Simulation summary

hybrid DFT (HSE06) gives beta-sodium gallate a calculated direct gap E_g^dir of 4.66 eV and a calculated SOC-corrected band gap of 4.65 eV.
hybrid DFT (HSE06) gives Rb2AgLuF6 (space group I4/m) a calculated direct gap E_g^dir of 5.26 eV, a calculated SOC-corrected band gap of 4.95 eV, a D_calc of 5.03 g/cm^3 and a formation energy ΔE_cp relative to the most competing phases of -1 meV per atom.
hybrid DFT (HSE06) gives cupric chloride (CuCl2) (space group P-1) a calculated direct gap E_g^dir of 2.48 eV.
hybrid DFT (HSE06) predicts that La2SnO5 (space group P2_1/c) has a calculated direct gap E_g^dir of 3.38 eV and a calculated SOC-corrected band gap of 3.36 eV.
DFT (r2SCAN) gives Co2Si-type distrontium germanide a calculated direct gap E_g^dir of 0.68 eV.
Experimentally, Bi4Ta2O11 (phase not stated) has a density of 9.306 g/cm³ (from XRD lattice parameters). hybrid DFT (HSE06) predicts that Bi4Ta2O11 (space group P-1) has a calculated direct gap E_g^dir of 4.14 eV, a D_calc of 9.16 g/cm^3 and a formation energy ΔE_cp relative to the most competing phases of -1 meV per atom.
DFT (r2SCAN) predicts that NbVO5 (space group Cc) has a calculated direct gap E_g^dir of 2.79 eV.
r2SCAN+U gives Sr2MnSbO6 (space group I4/m) a calculated direct gap E_g^dir of 1.52 eV.
HSE06+D3 predicts that K4BeAs2 (space group R-3m) has a calculated direct gap E_g^dir of 1.81 eV, a D_calc of 2.34 g/cm^3 and a formation energy ΔE_cp relative to the most competing phases of -17 meV per atom.
hybrid DFT (HSE06) predicts that Ba2CaUO6 (space group P2_1/c) has a calculated direct gap E_g^dir of 4.15 eV.
DFT (r2SCAN) gives Al2GeTe (space group I-42d) a calculated direct gap E_g^dir of 1.36 eV.
hybrid DFT (HSE06) gives PbSnTeSe (space group R3m) a calculated direct gap E_g^dir of 0.41 eV.
hybrid DFT (HSE06) predicts that LiRa3Ti5Ta3O21 (space group Cmc21) has a calculated direct gap E_g^dir of 3.79 eV.
r2SCAN+U predicts that Cu9(PO4)8 (space group P-1) has a calculated direct gap E_g^dir of 0.30 eV.
Experiment gives Cd0.8Zn0.2Te (alloy, F-43m) an optical gap of 1.57 eV (300 K, transmission cut-on energy, optical transmission). hybrid DFT (HSE06) predicts that ordered Cd0.8Zn0.2Te (space group R3m) has a calculated direct gap E_g^dir of 1.57 eV.
As measured, KCuHfSe3 (P21/m) has a band gap of 1.3 eV (powder, diffuse reflectance). hybrid DFT (HSE06) gives KCuHfSe3 (space group Cmcm) a calculated direct gap E_g^dir of 1.18 eV.
hybrid DFT (HSE06) predicts that Na2ZnGeO4 (space group Pc) has a calculated direct gap E_g^dir of 4.62 eV.
r2SCANh predicts that ordered Cd0.5Zn0.5Te (space group I-42d) has a calculated direct gap E_g^dir of 1.94 eV, a calculated SOC-corrected band gap of 1.67 eV, a D_calc of 5.69 g/cm^3 and a formation energy ΔE_cp relative to the most competing phases of 5 meV per atom.
hybrid DFT (HSE06) gives BeSiSb2 (space group I-42d) a calculated direct gap E_g^dir of 1.36 eV.
hybrid DFT (HSE06) predicts that NaInTe2 (space group I4/mcm) has a calculated direct gap E_g^dir of 1.53 eV and a calculated SOC-corrected band gap of 1.23 eV.
hybrid DFT (HSE06) predicts that ordered ZnTe0.75Se0.25 (space group P-43m) has a calculated direct gap E_g^dir of 1.98 eV, a D_calc of 5.46 g/cm^3 and a formation energy ΔE_cp relative to the most competing phases of 18 meV per atom.
hybrid DFT (HSE06) predicts that ScInTe3 (space group Cmc21) has a calculated direct gap E_g^dir of 1.27 eV.
hybrid DFT (HSE06) predicts that CuMg2GaSe4 (space group I-42m) has a calculated direct gap E_g^dir of 2.21 eV.
hybrid DFT (HSE06) predicts that aluminum orthovanadate (AlVO4) (space group P-1) has a calculated direct gap E_g^dir of 4.76 eV.